Fe3Al in Fm-3m, (110) surface, 4.1 Å film by PET-OMat-S (machine-learned potential) => surface energy per unit area 2.08 J/m2
NiFe in Pmmn by GGA-PBEsol => volume per atom 10.8 Å³ per atom; vs expt.: NiFe (P4/mmm): volume 11.49 Å³/atom (diffraction)
ordered MoS0.75Te1.25, As-on-Te substitution (AsTe) (site 2 of 5) in a sheet, 10% As-doped by r²SCAN => electronic DOS in a window of about ±0.4 eV centered on the Fermi energy 0.339 states/eV per atom
HfPb2Si3N8 in Pm by GGA-PBE => electron effective mass m* 0.37 m0
(110) orthorhombic PtHfS2Se2 surface in Imm2, No. 44, 10.6-Å-thick slab by GGA-PBE => mean distance to the closest neighbouring atom 2.458 Å, slab thickness between the outermost nuclei 8.427 Å, smallest interatomic separation 2.390 Å
α-cristobalite SiO2 in P41212, (001) surface, 8.8 Å film by GGA-PBEsol => ionization potential 8.09 eV; vs expt.: SiO2 (amorphous): ionisation energy 9.4 eV
Nb3B2 in P4/mbm, (100) surface, 6.2 Å film by r²SCAN+rVV10 (remark: doubtful: it includes the strain energy of another functional's geometry) => surface energy per unit area 3.48 J/m2
iron diantimonide (FeSb2), slab model of the (010) surface, about 13 Å thick, with phosphorus in place of the outermost antimony by GGA-PBEsol => magnetization M 0.19 Bohr magnetons per atom
L12 NbZn3 in Pm-3m, Al substituting for Zn, 1 in 24 by r²SCAN => electronic DOS in a window of about ±0.4 eV centered on the Fermi energy 0.308 states/eV per atom
In3Al3P3SbAs2 in Pm by GFN1-xTB (tight binding) => volume per atom 24.3 Å³ per atom
Cu3TaSeS3 in R3m by LDA => orientationally averaged effective hole mass (harmonic average) 0.719 m0
trigonal ordered Cd0.5Zn0.5S in P3m1, No. 156, neutral Zn antisite on the Cd site (ZnCd) (site 3 of 3), 36 atoms per supercell, pure elements as reference by PET-OMat-S (machine-learned potential) => formation energy -0.43 eV
Ni3Te2 in P21/m, (010) surface, 11.5 Å film by GGA-PBE => mean distance to the closest neighbouring atom 2.478 Å, slab thickness between the outermost nuclei 9.995 Å, smallest interatomic separation 2.406 Å
CuAu-ordered In0.5Ga0.5Sb in P-4m2, No. 115, neutral vacancy on the Ga sublattice (VGa), 32 atoms per supercell, pure elements as reference by PET-OMat-S (machine-learned potential) => formation energy 1.87 eV
SiGe in C2/m, (100) surface, 12.8 Å film, hydrogen-capped by GGA-PBEsol => surface energy referenced to the bulk and molecular H2 0.248 J/m2
wurtzite zinc sulphide, Br-on-S substitution (BrS), 1 of 18 replaced by LDA (remark: doubtful: it includes the strain energy of another functional's geometry) => energy of substitution 2.12 eV
B2 CoFe in Pm-3m, (110) surface, 10.0 Å film by GGA-PBE => surface energy per unit area 2.29 J/m2
tetragonal Ga3P2As in I-4m2, No. 119, neutral vacancy on the P sublattice (VP), 30 atoms/cell by GGA-PBEsol => average outward breathing displacement of the defect's nearest neighbours -0.232 Å, maximum host-atom displacement 0.375 Å
trigonal hafnia (HfO2) in P-3m1, No. 164 by PBE+D3(BJ) => volume per atom 13.9 Å³ per atom; vs expt.: HfO2 (P21/c): volume 11.53 Å³/atom (diffraction)
Al in Fm-3m, (001) surface, 16.1 Å film by GGA-PBE => computed energy gap 0.00 eV; vs expt.: bulk Al (Fm-3m): band gap 0 eV (a metal, no gap)
(001) pyrite-type platinum diphosphide surface, 5.7-Å-thick slab by GGA-PBEsol => ionization potential 5.44 eV
trigonal Mo2Nb in P-3m1, No. 164, Sn-on-Nb substitution (SnNb), 11.1% Sn doping, in-plane biaxial strain of +2.4%, (0001) orientation (pseudocubic {111}) by GGA-PBEsol => lattice parameter along the a axis 4.575 Å, lattice constant c 2.714 Å, average distance from the dopant site to its 8 nearest neighbors 2.827 Å, volumetric strain based on volume per atom 0.556 %
CuInP2Se6 in P-31c by PBE+D3 (remark: doubtful: it includes the strain energy of another functional's geometry) => formation enthalpy -0.22 eV atom⁻¹
Fe3Sn, (0001) film, about 8 Å thick, with Ge for the outermost Sn by optB88-vdW => computed energy gap 0.00 eV